Calculated properties

Within DFT-HSE06, Mg3Y2Co2 (Cmmm) (+2.4% shear strain between [100] and [010]) is found to have a calculated energy gap of 0.00 eV. Within WC, Mn3Ge (Pm-3m, no. 221) (-3% strain applied along the [001] axis) is found to have a magnetization M of 1.25 μB per atom. When unstrained Mn3Ge (D0_22, I4/mmm) is measured, the saturation moment per atom is 0.23 μB (298 K, composition Mn3.4Ge). Within DFT-PBEsol, strontium indium oxide (Ama2, no. 40) (+1.5% isotropic strain within the (001) plane) is found to have a calculated energy gap of 1.35 eV. When SrIn2O4 (Pnma) is measured, the optical gap is 3.8 eV (from a Tauc plot, at an unstated temperature, by diffuse reflectance, on a powder). Within DFT-PBEsol, RuGe (Pnma, no. 62) is found to have a D(E) averaged from about 0.2 eV below to about 0.2 eV above EF of 0.787 states/eV per atom, a G_Hill of 83.26 GPa, a Young's modulus (Voigt–Reuss–Hill average) of 220.6 GPa, an energy relative to the P213 phase of 67.81 meV per atom, a polycrystalline Poisson's ratio ν (Hill average) of 0.325 and a longitudinal sound speed in the polycrystalline material of 5.674 km/s. Within r2SCAN50, InSb3S2Te4 (Pm, no. 6) (-1% isotropic strain within the (001) plane) (remark: doubtful: the step to a band edge, which was taken from another method's bands, may not hold here) is found to have a calculated smallest direct gap of 2.302 eV. Within DFT-PBEsol, PuMn2 (P63/mmc) (remark: doubtful: the run may have ended in a false, metastable or unconverged electronic or spin state) is found to have a formation energy of 0.15 eV/atom. Within DFT-PBEsol, dicobalt nitride (P42/mnm, no. 136) (remark: doubtful: two programs disagree under PBEsol) is found to have an extinction coefficient at 589 nm of 4.045, a real part of the complex refractive index at 193 nm of 0.847 and an extinction coefficient at 193 nm of 1.365. Within LDA+U, C10H10FeN4O10 (P-1, no. 2) (at p = 1.5 GPa) is found to have a me* of 2.37 m0. Within DFT-PBEsol, TaRu2 (P6422, no. 181) (at p = 6 GPa) is found to have a D(E) averaged from about 0.2 eV below to about 0.2 eV above EF of 1.143 states/eV per atom. Within r2SCAN+D3(BJ), Ta2Mo2S7Te (P3m1, no. 156) (+0.5% strain applied along the [1-100] axis) is found to have a calculated energy gap of 0.00 eV. MgGeP2 (I-42d) (at 1.5 GPa) was studied in MS2, where its calculated energy gap equals 1.74 eV. As measured, MgGeP2 (sphalerite, F-43m) at ambient pressure has a band gap of 2.0 eV. Within DFT-PBEsol, Ca2NiN2 (C2/m, no. 12) (+1% strain applied along the [010] axis) is found to have a D(E) averaged from about 0.2 eV below to about 0.2 eV above EF of 0.397 states/eV per atom, a strain energy of 0.763 meV per atom and a uniaxial tensile stress (negative in compression) of 1.699 GPa.